{"formula": "cadmium mercury telluride (Cd₂Hg₃Te₅)", "sg": "R3m", "case": "under biaxial strain of -2% in the (0001) plane", "xc": "r²SCAN", "volume [Å³/atom]": 34.6}
{"formula": "V₅TaIr₂ intermetallic", "sg": "P4̄m2", "xc": "r²SCAN", "volume [Å³/atom]": 14.1}
{"formula": "C₄NbSi₂Ta", "sg": "P3m1", "case": "under biaxial strain of -4.5% in the (101̄0) plane", "xc": "LDA", "volume [Å³/atom]": 11.3}
{"formula": "hafnium tungsten silicide (HfWSi)", "sg": "P4/nmm", "xc": "r²SCAN", "volume [Å³/atom]": 16.8}
{"formula": "Ta2Nb4C3", "sg": "P-3m1", "xc": "vdW-DF3-opt1", "volume [Å³/atom]": 13.8}
{"formula": "Be₂P₃Pb₂Sb", "sg": "C2", "xc": "PET-OMat-S (machine-learned potential)", "volume [Å³/atom]": 23.1}
{"formula": "Cd2STe", "sg": "Pmn21", "case": "at 1 GPa", "xc": "LDA", "volume [Å³/atom]": 27.7}
{"formula": "lanthanum selenide (LaSe₂)", "sg": "Immm", "case": "under biaxial strain of +1.5% in the (010) plane", "xc": "MACE-MPA-0 (machine-learned potential)", "volume [Å³/atom]": 30.2}
{"formula": "TiPdPtIn intermetallic", "sg": "F4̄3m", "xc": "PBEsol", "volume [Å³/atom]": 16.2}
{"formula": "hexagonal PtSn", "case": "under biaxial strain of +1.6% in the (112̄0) plane", "experiment": "unstrained PtSn (P63/mmc): volume = 19.78 Å³/atom (diffraction)", "xc": "revTPSS", "volume [Å³/atom]": 20.3}
{"formula": "Co2N", "sg": "Pnnm", "experiment": "volume = 9.52 Å³/atom (diffraction)", "xc": "r²SCAN", "volume [Å³/atom]": 8.9}
{"formula": "WMo2O8", "sg": "P-3m1", "xc": "vdW-DF-cx", "volume [Å³/atom]": 14.6}
{"formula": "As₂In₅NP₂", "sg": "R3m", "case": "under biaxial strain of -1.6% in the (0001) plane", "xc": "GFN1-xTB (tight binding)", "volume [Å³/atom]": 24.5}
{"formula": "hafnium tantalum titanium nitride (Hf₂TaTiN₂)", "sg": "Amm2", "xc": "PBEsol", "volume [Å³/atom]": 13.8}
{"formula": "CaF2-type NiSi₂", "case": "under biaxial strain of +0.75% in the (110) plane", "experiment": "unstrained NiSi2 (Fm-3m): volume = 13.17 Å³/atom (diffraction)", "xc": "LDA", "volume [Å³/atom]": 12.9}
{"formula": "Sr₂RuGa intermetallic", "sg": "R3m", "xc": "LDA", "volume [Å³/atom]": 30.5}